{"compound": "VS2", "system": "sheet", "method": "HSE06", "largest local magnetic moment (spin contribution) [μ_B]": 1.142}
{"compound": "CsVI3", "space_group": "P63/mmc", "experiment": "ordered moment = 1.64 μB (for V, extrapolated to 0 K, by neutron scattering)", "method": "r2SCAN+rVV10", "largest local magnetic moment (spin contribution) [μ_B]": 2.654}
{"compound": "Fe₂SbSe", "space_group": "#187", "method": "HSE06", "largest local magnetic moment (spin contribution) [μ_B]": 2.569}
{"compound": "SbAsFeGaO₆", "space_group": "#146", "system": "1 + 1 superlattice", "method": "HSE03", "remark": "not the ground state", "largest local magnetic moment (spin contribution) [μ_B]": 4.173}
{"compound": "EuTl₂", "space_group": "#194", "method": "LAK", "largest local magnetic moment (spin contribution) [μ_B]": 6.504}
{"compound": "NiClBr", "system": "two-dimensional crystal, two layers, turned 180°, Cl over Cl", "method": "MS2", "largest local magnetic moment (spin contribution) [μ_B]": 1.587}
{"compound": "PrTaTe", "space_group": "#129", "method": "PBEsol", "largest local magnetic moment (spin contribution) [μ_B]": 1.953, "density of states within about 0.4 eV of the Fermi energy [states/eV per atom]": 2.958, "degree of spin polarisation around E_F [%]": 70.04}
{"compound": "Fe₄NiPtB₆", "space_group": "#38", "system": "1 + 1 superlattice", "method": "PBE", "largest local magnetic moment (spin contribution) [μ_B]": 0.847}